Calculated properties

ordered Ga0.4Al0.6As in Cm, No. 8, at 1 gigapascals
functional: PET-OMat-S (machine-learned potential)
volume: 23.3 Å³ per atom

Sn3Se4Te2 in P-3m1, No. 164
functional: rVV10
formation energy: -0.21 eV per atom

MgNbGa2 in P4/mmm, No. 123, constrained to the MgZrGa2 lattice
functional: SOGGA
remark: without LO-TO splitting
highest zone-center phonon: 290 cm⁻¹

In3Al2P2Sb3 in R3m
functional: TASK
electron effective mass: 0.17 electron masses

CaLa2Ga3 in P4/mmm, No. 123
functional: hybrid DFT (HSE06)
elastic constant C33: 73.77 GPa
elastic constant C44: 38.00 GPa
Poisson's ratio (Hill average): 0.245
longitudinal speed of sound in a polycrystal: 3.958 km/s
transverse speed of sound in a polycrystal: 2.302 km/s
elastic Debye temperature: 256.0 K

Si in C2/m, No. 12, (001) in-plane biaxial strain of +4.5%
functional: B3LYP
calculated band gap: 1.11 eV
experiment: unstrained Si (diamond cubic, Fd-3m): band gap = 1.17 eV (0 K, literature experimental gap versus temperature)

ordered Sn0.25Si0.75 in P-3m1, No. 164, at 3 gigapascals
functional: SCAN0
calculated band gap: 1.19 eV

TaRhNi4 in F-43m, No. 216, ε_biax = +1.5% in the (001) plane, all other strains zero
functional: DFT (PBEsol)
lowest optical phonon at the zone centre (negative if imaginary): 101.9 cm⁻¹

Ga5P4Sb in R3m, at 1.5 GPa
functional: hybrid DFT (HSE06)
volume: 21.6 Å³ per atom

ordered Sc0.5In0.5N in R3m, No. 160, (0001) in-plane biaxial strain of -0.5%
functional: DFT-LDA
energy relative to the unstrained cell: 0.640 meV/atom
mean in-plane stress, positive in tension: -1.420 GPa

Nb4Rh4Bi3Sb in P-43m, No. 215
functional: DFT (r2SCAN)
magnetic moment: 0.33 μB per atom

Mo2PtRh in Pmm2
functional: DFT (PBEsol)
bulk modulus: 302 GPa

ordered AgIn0.5Ga0.5SeTe in C2, No. 5, ε_biax = +3% in the (001) plane, all other strains zero
functional: DFT (r2SCAN)
remark: without LO-TO splitting
highest zone-center phonon: 203 cm⁻¹

WGeSi in Cmmm, No. 65
functional: MS0
volume: 14.1 Å³ per atom

K2LuInO4 in P2/m
functional: optB88-vdW
volume: 15.2 Å³ per atom

ordered Ge0.125Si0.875 in Cm, No. 8, (001) in-plane biaxial strain of -0.8%
functional: LC-ωPBE
volume: 19.6 Å³ per atom

Hf2Ta2C3N in Pmmm, No. 47
functional: BEEF-vdW
volume: 11.7 Å³ per atom

InB3As2Sb2 in R3m, No. 160
functional: DFT (PBEsol)
remark: without LO-TO splitting
highest zone-center phonon: 634 cm⁻¹

ZnPbBr4 in P2/m
functional: rVV10
highest zone-centre vibration of the computed cell: 155.0 cm⁻¹

Ti2SiO in R3m
functional: DFT (PBEsol)
density of states within about 0.2 eV of the Fermi level: 0.690 states/eV per atom
mean Fermi velocity: 2.439 10⁵ m/s

HfMnGa in I4mm, No. 107
functional: DFT (r2SCAN)
formation energy: -0.11 eV per atom

MoMn2Pt in P4/mmm, No. 123
functional: PBEsol+SOC
remark: doubtful
magnetic moment: 0.47 μB per atom

Rb2LiIrCl6 in I4/m, No. 87
functional: DFT-LDA
volume: 21.9 Å³ per atom

LiZrRhSn in F-43m, No. 216
functional: revTPSS
hole mass (harmonic mean over directions): 0.942 m_e